Simulation summary

Calculations on MgZn2O3 [P3m1] with HSE06@PBE yield a computed minimum direct energy gap of 2.993 eV. When MgZn2O3 (alloy, P63mc) is measured, the band gap is 3.99 eV (film, optical transmission).

Calculations on CSi5N8 [No. 82] with PBE0@PBE yield a computed minimum direct energy gap of 4.716 eV.

Calculations on In2Ga2SSe3 [No. 160] (+1.6% biaxial strain in the (0001) plane, other dimensions held) with revPBE+D3(BJ) yield a computed minimum direct energy gap of 0.308 eV.

Calculations on Ga2TeSe [R3m] (+1% biaxial strain in the (0001) plane) with LDA yield a computed minimum direct energy gap of 0.229 eV. Measurements on GaTe0.5Se0.5 (alloy, monoclinic, C2/m) find a band gap of 1.8 eV (nanostructure, photoluminescence).

With HSE06@PBE, we obtain for CaPbF4 [No. 129] a computed minimum direct energy gap of 5.404 eV.

With PBE+D4, we obtain for a two-dimensional (2D) nanosheet of AlPN2 a computed minimum direct energy gap of 2.304 eV.

Calculations on MgZn3O4 [No. 156] (-3% uniaxial strain along [0001], other dimensions held) with rSCAN yield a computed minimum direct energy gap of 1.716 eV. As measured, MgZn3O4 (alloy, P63mc) has a band gap of 3.83 eV (film, optical absorption).

With HSE06, we obtain for Hf2SnGeO8 [Immm] (-2.4% biaxial strain in the (001) plane, other dimensions held) a computed minimum direct energy gap of 3.909 eV.

Calculations on Cs2Ni3P2I2 [No. 42] (at 2 GPa) with WC yield a computed minimum direct energy gap of 1.148 eV.

With GW (G0W0 from LDA), we obtain for K2NaCl3 [P-3m1] a computed minimum direct energy gap of 8.042 eV.

Calculations on BiSb3SeTe5 [No. 160] (-1.5% uniaxial strain along [1-100]) with PBE+D3(BJ) (remark: doubtful: the gap is so narrow that the bands may be crossed or inverted) yield a computed minimum direct energy gap of 0.128 eV.

Calculations on GaNbC2 [P63mc] with GGA-PBE yield a computed minimum direct energy gap of 0.996 eV.

Calculations on BaCaZr2O6 [Pmm2] with r²SCAN+rVV10 yield a computed minimum direct energy gap of 4.057 eV.

With LAK, we obtain for BaCd2S3 [No. 65] a computed minimum direct energy gap of 0.960 eV.

Calculations on LaY4N5 [R-3m] (+1% biaxial strain in the (0001) plane) with GGA-PBE yield a computed minimum direct energy gap of 0.470 eV.

With vdW-DF-cx, we obtain for β-gallium monoselenide [No. 194] (+0.8% biaxial strain in the (0001) plane) a computed minimum direct energy gap of 0.613 eV. In the lab, unstrained GaSe (P63/mmc) shows a smallest direct gap of 1.97 eV (powder, diffuse reflectance).

Calculations on Pb2SnHfO6 [R3m] with PBE0 yield a computed minimum direct energy gap of 5.148 eV.

With PBE+D3(BJ), we obtain for K4SrSe2F2 [No. 123] a computed minimum direct energy gap of 1.308 eV.

Calculations on InGa3P4 [No. 8] (+2.4% biaxial strain in the (100) plane) with GLLB-SC yield a computed minimum direct energy gap of 1.623 eV.

With PBE0@PBE, we obtain for Ca2HfSnO6 [No. 225] a computed minimum direct energy gap of 5.881 eV.

With r²SCAN+D3(BJ), we obtain for chalcopyrite CGSe [No. 122] a computed minimum direct energy gap of 0.643 eV. Experimentally, it has a band gap of 1.7 eV (chalcopyrite).

With PBE0, we obtain for RbCd4P3 [No. 166] (on the lattice of KCd4P3) a computed minimum direct energy gap of 1.149 eV.

With HSE06, we obtain for CaLiAs [No. 189] a computed minimum direct energy gap of 1.992 eV.

With HSE06@PBE, we obtain for YLuAl2O6 [I-42m] a computed minimum direct energy gap of 5.677 eV.

Calculations on a two-dimensional (2D) nanosheet of NbWReS6 with HSE06@PBE yield a computed minimum direct energy gap of 1.884 eV.

With rev-vdW-DF2, we obtain for Mg2YTaO6 [No. 123] (on the lattice of Mg2ScTaO6) a computed minimum direct energy gap of 0.222 eV.

With PBE0, we obtain for BaCd2P2 [No. 164] (+1% biaxial strain in the (11-20) plane) a computed minimum direct energy gap of 1.808 eV. Experiment gives unstrained BaCd2P2 (P-3m1) a band gap of 1.46 eV (powder, photoluminescence).

With TPSS, we obtain for HfP2S6 [No. 43] (+0.5% biaxial strain in the (001) plane) a computed minimum direct energy gap of 2.514 eV.

Calculations on AlNO4 [No. 152] with r²SCAN yield a computed minimum direct energy gap of 6.486 eV.

With PBE0@PBE, we obtain for Ba2LaTaO6 [No. 148] (at 4 GPa) a computed minimum direct energy gap of 6.335 eV.

Calculations on Ga2Al4AsPSb4 [No. 156] (-2.4% biaxial strain in the (0001) plane) with PBE0@PBE yield a computed minimum direct energy gap of 1.427 eV.

Calculations on zinc monoxide [No. 216] (-2% biaxial strain in the (111) plane) with HSE06@PBE yield a computed minimum direct energy gap of 2.359 eV. In experiments on unstrained ZnO (zinc blende, F-43m), the band gap is 3.27 eV.